DFT results

Formula; Space group; Case; Theory; Result; measured
SrCaDySbO6; No. 216; -; GGA-PBE; "unit-cell edge length a 8.367 Å; density ρ 5.760 g/cc; avg. NN distance r_NN 2.204 Å"; -
K3Sb; P63/mmc; +1% biaxial strain in the (0001) plane; GGA-PBEsol; "unit-cell edge length a 6.081 Å; lattice parameter c 10.66 Å; density ρ 2.326 g/cc; avg. NN distance r_NN 3.521 Å; distance from antimony to the closest atom in its first coordination shell 3.511 Å; maximum first-shell Sb–neighbour separation r_max 3.944 Å"; "unstrained K3Sb (hexagonal, Na3As type, P63/mmc): density 2.36 g/cm³ (X-ray density); unstrained K3Sb (α, P63/mmc): a = 6.03, c = 10.69 Å"
21R-SiC; R3m; -; GGA-PBEsol; "unit-cell edge length a 3.081 Å; lattice parameter c 52.89 Å; density ρ 3.216 g/cc; avg. NN distance r_NN 1.886 Å; distance from carbon to the closest atom in its first coordination shell 1.885 Å; maximum first-shell C–neighbour separation r_max 1.894 Å"; "a = 3.08, c = 52.89 Å (21R); SiC (phase not stated): density 3.2 g/cm³ (fibre)"
PtNiSi2; No. 99; -; GGA-PBEsol; "unit-cell edge length a 3.266 Å; lattice parameter c 4.848 Å; density ρ 9.953 g/cc; avg. NN distance r_NN 2.351 Å"; -
InScAsCl; No. 160; -; rev-vdW-DF2; "unit-cell edge length a 4.061 Å; lattice parameter c 24.62 Å; density ρ 3.828 g/cc; avg. NN distance r_NN 2.634 Å; distance from arsenic to the closest atom in its first coordination shell 2.640 Å; maximum first-shell As–neighbour separation r_max 2.640 Å"; -
Pd5InAs; No. 123; -; GGA-PBE; "unit-cell edge length a 4.051 Å; lattice parameter c 7.083 Å; density ρ 10.31 g/cc; avg. NN distance r_NN 2.618 Å; distance from arsenic to the closest atom in its first coordination shell 2.519 Å; maximum first-shell As–neighbour separation r_max 2.519 Å"; a = 3.966, c = 6.931 Å (tetragonal)
Ga2Al2P3As; No. 6; -; GGA-PBEsol; "unit-cell edge length a 6.743 Å; unit-cell edge length b 3.898 Å; lattice parameter c 6.744 Å; density ρ 3.589 g/cc; avg. NN distance r_NN 2.371 Å; lattice parameter β (conventional cell) 109.4 °"; -
AgCrS2; No. 160; +1% (0001) biaxial strain; GGA-PBEsol; "unit-cell edge length a 3.510 Å; lattice parameter c 19.84 Å; density ρ 5.270 g/cc; avg. NN distance r_NN 2.381 Å; distance from chromium to the closest atom in its first coordination shell 2.363 Å; maximum first-shell Cr–neighbour separation r_max 2.416 Å"; unstrained AgCrS2 (trigonal layered R3m): a = 3.499, c = 20.549 Å (ceramic, 300 K, powder XRD)
CdSnSiGeO7; P1; +2.4% uniaxial strain along [010]; r²SCAN; "unit-cell edge length a 4.718 Å; unit-cell edge length b 5.618 Å; lattice parameter c 5.490 Å; density ρ 5.331 g/cc; avg. NN distance r_NN 1.762 Å; distance from oxygen to the closest atom in its first coordination shell 1.613 Å"; -
clausthalite (PbSe); -; -; GGA-PBE; "unit-cell edge length a 6.218 Å; density ρ 7.906 g/cc; avg. NN distance r_NN 3.109 Å; distance from selenium to the closest atom in its first coordination shell 3.109 Å; maximum first-shell Se–neighbour separation r_max 3.109 Å"; a = 6.147 Å (300 K), density 8.15 g/cm³ (300 K)
Ta2O5; Cmmm; -2% uniaxial strain along [010]; GGA-PBE; "unit-cell edge length a 3.914 Å; unit-cell edge length b 12.88 Å; lattice parameter c 3.891 Å; density ρ 7.477 g/cc; avg. NN distance r_NN 1.944 Å; distance from oxygen to the closest atom in its first coordination shell 1.899 Å"; unstrained Ta2O5 (phase not stated): density 8.2 g/cm³ (given as specific gravity)
RuCo3Si4; No. 146; +3% (0001) biaxial strain; GGA-PBE; "unit-cell edge length a 6.574 Å; lattice parameter c 7.689 Å; density ρ 6.756 g/cc; avg. NN distance r_NN 2.324 Å; distance from cobalt to the closest atom in its first coordination shell 2.299 Å; maximum first-shell Co–neighbour separation r_max 2.847 Å"; -
Ba2ZrTiO6; No. 25; uniaxial strain ε = -0.8% along [100]; GGA-PBEsol; "unit-cell edge length a 4.070 Å; unit-cell edge length b 8.125 Å; lattice parameter c 4.170 Å; density ρ 6.138 g/cc; avg. NN distance r_NN 2.136 Å; distance from oxygen to the closest atom in its first coordination shell 1.824 Å"; -
Fe5Co2PdNi2; No. 123; -; GGA-PBE; "unit-cell edge length a 2.980 Å; lattice parameter c 13.61 Å; density ρ 8.536 g/cc; avg. NN distance r_NN 2.485 Å; distance from palladium to the closest atom in its first coordination shell 2.646 Å; maximum first-shell Pd–neighbour separation r_max 2.980 Å"; -
Ta3NbN4O4; No. 8; -3% (100) biaxial strain; r²SCAN; "unit-cell edge length a 13.36 Å; unit-cell edge length b 3.747 Å; lattice parameter c 6.539 Å; density ρ 7.956 g/cc; avg. NN distance r_NN 1.928 Å; distance from niobium to the closest atom in its first coordination shell 1.904 Å"; -
TaNb2B2; No. 127; +4.5% (001) biaxial strain; r²SCAN; "unit-cell edge length a 6.473 Å; lattice parameter c 3.215 Å; density ρ 9.574 g/cc; avg. NN distance r_NN 2.300 Å; distance from tantalum to the closest atom in its first coordination shell 2.639 Å; maximum first-shell Ta–neighbour separation r_max 2.875 Å"; -
Zn3Sb2; No. 224; -; r²SCAN; "unit-cell edge length a 6.280 Å; density ρ 5.895 g/cc; avg. NN distance r_NN 2.719 Å; distance from antimony to the closest atom in its first coordination shell 2.719 Å; maximum first-shell Sb–neighbour separation r_max 2.719 Å"; Zn3Sb2 (phase not stated): density 6.48 g/cm³ (single crystal, specific gravity)
CdHgBe3Se5; No. 44; uniaxial strain ε = -1.2% along [100]; GGA-PBE; "unit-cell edge length a 3.827 Å; unit-cell edge length b 3.876 Å; lattice parameter c 29.25 Å; density ρ 5.627 g/cc; avg. NN distance r_NN 2.349 Å; distance from mercury to the closest atom in its first coordination shell 2.668 Å"; -
Bi2FeAlO6; No. 146; +0.75% (0001) biaxial strain; GGA-PBE; "unit-cell edge length a 5.581 Å; lattice parameter c 13.80 Å; density ρ 7.987 g/cc; avg. NN distance r_NN 2.008 Å; distance from oxygen to the closest atom in its first coordination shell 1.901 Å; maximum first-shell O–neighbour separation r_max 2.022 Å"; -
SrGd2Nb2O9; Cmc21; -; PBE+U; "unit-cell edge length a 24.93 Å; unit-cell edge length b 5.587 Å; lattice parameter c 5.719 Å"; -
monoclinic Ba2BiTaO6; -; -0.5% (100) biaxial strain; GGA-PBEsol; "unit-cell edge length a 10.43 Å; unit-cell edge length b 5.996 Å; lattice parameter c 6.073 Å; density ρ 8.115 g/cc; avg. NN distance r_NN 2.164 Å; distance from bismuth to the closest atom in its first coordination shell 2.323 Å"; -
Cd2OS; No. 156; +2.4% (0001) biaxial strain; GGA-PBEsol; "unit-cell edge length a 3.923 Å; lattice parameter c 6.149 Å; density ρ 5.530 g/cc; avg. NN distance r_NN 2.284 Å; distance from cadmium to the closest atom in its first coordination shell 2.179 Å; maximum first-shell Cd–neighbour separation r_max 2.525 Å"; -
CdMnO2; No. 47; -; GGA-PBE; "unit-cell edge length a 3.253 Å; unit-cell edge length b 3.289 Å; lattice parameter c 4.655 Å; density ρ 6.647 g/cc; avg. NN distance r_NN 2.313 Å"; -
Ba3IrMn2O9; No. 160; -4.5% (0001) biaxial strain; GGA-PBEsol; "unit-cell edge length a 5.370 Å; lattice parameter c 21.94 Å; density ρ 7.803 g/cc; avg. NN distance r_NN 2.056 Å; distance from barium to the closest atom in its first coordination shell 2.685 Å; maximum first-shell Ba–neighbour separation r_max 3.485 Å"; -
ZrTiN2; No. 156; -; LDA; "unit-cell edge length a 3.083 Å; lattice parameter c 15.08 Å; density ρ 6.706 g/cc; avg. NN distance r_NN 2.162 Å; shortest interatomic distance involving Ti 2.123 Å"; -
Ge3SiC2; P3m1; at 2 GPa; r²SCAN+rVV10; "unit-cell edge length a 3.027 Å; lattice parameter c 11.27 Å; density ρ 5.013 g/cc; avg. NN distance r_NN 1.968 Å; distance from germanium to the closest atom in its first coordination shell 1.966 Å; maximum first-shell Ge–neighbour separation r_max 2.504 Å"; -
Zn2SeTe; No. 160; uniaxial strain ε = -1% along [0001]; GGA-PBEsol; "unit-cell edge length a 4.155 Å; lattice parameter c 20.09 Å; density ρ 5.596 g/cc; avg. NN distance r_NN 2.484 Å; distance from selenium to the closest atom in its first coordination shell 2.428 Å; maximum first-shell Se–neighbour separation r_max 2.501 Å"; -
As; -; sheet; GGA-PBEsol; "unit-cell edge length a 3.695 Å; unit-cell edge length b 4.448 Å; avg. NN distance r_NN 2.457 Å; vertical height h between the lowest and highest atoms 2.398 Å"; -
SnSi2O6; No. 15; -1% (100) biaxial strain; GGA-PBEsol; "unit-cell edge length a 9.777 Å; unit-cell edge length b 8.852 Å; lattice parameter c 5.324 Å; density ρ 4.136 g/cc; avg. NN distance r_NN 1.666 Å; distance from oxygen to the closest atom in its first coordination shell 1.607 Å"; -
WMoO6; P21/m; +1.5% uniaxial strain along [001]; GGA-PBE; "unit-cell edge length a 6.682 Å; unit-cell edge length b 5.310 Å; lattice parameter c 6.805 Å; density ρ 5.351 g/cc; avg. NN distance r_NN 1.822 Å; distance from oxygen to the closest atom in its first coordination shell 1.723 Å"; -
Sc5In3N8; No. 25; -; GGA-PBE; "unit-cell edge length a 3.259 Å; unit-cell edge length b 9.195 Å; lattice parameter c 6.464 Å; density ρ 5.840 g/cc; avg. NN distance r_NN 2.256 Å; distance from nitrogen to the closest atom in its first coordination shell 2.215 Å"; -
Rb2HfF6; P-3m1; -; GGA-PBE; "unit-cell edge length a 6.219 Å; lattice parameter c 4.937 Å; density ρ 4.654 g/cc; avg. NN distance r_NN 2.226 Å"; a = 6.14, c = 4.82 Å (hexagonal, powder, X-ray diffraction card)